compound; space group; case; method; remark; result; expt.
Hf4S2Se3Te3; No. 156; -; PBE+D3(BJ); doubtful; near-Fermi-level density of states (DOS, window half-width ≈ 0.4 eV) 0.198 states/eV per atom; -
Hf2S2SeTe; No. 156; neutral selenium vacancy, 24-atom cell; rVV10; -; "average outward breathing displacement of the defect's nearest neighbours 0.038 angstrom; largest displacement of a host atom 0.044 angstrom"; -
NaS2(110) slab; No. 122; 10.3 Å film; PBE; -; "average nearest-neighbor distance ⟨dNN⟩ 2.326 angstrom; separation of the film's two opposite outermost atomic planes 10.20 angstrom; smallest interatomic separation 2.062 angstrom"; -
B1 CSi; -; -; PBE+D3; -; "near-Fermi-level density of states (DOS, window half-width ≈ 0.2 eV) 0.160 states/eV per atom; avg. Fermi velocity vF 5.221 10⁵ m/s"; -
Al8C3N4; No. 166; neutral nitrogen vacancy (site 2 of 2), 45-atom cell, from the pure elements; PBE; doubtful: it includes the strain energy of another functional's geometry; ΔEf 4.50 eV; -
Cs2MnS2; No. 72; -; LDA; -; largest local magnetic moment (spin contribution) 4.572 μB; -
Ga2SeTe; No. 156; sheet, 2 layers; HSE06@PBE; -; calculated direct band gap 1.680 eV; GaTe0.5Se0.5 (alloy, monoclinic, C2/m): band gap = 1.8 eV (nanostructure, photoluminescence)
MgScAlO4; R3m; -; PBEsol; -; "lattice parameter a 3.242 angstrom; c lattice constant 24.84 angstrom"; -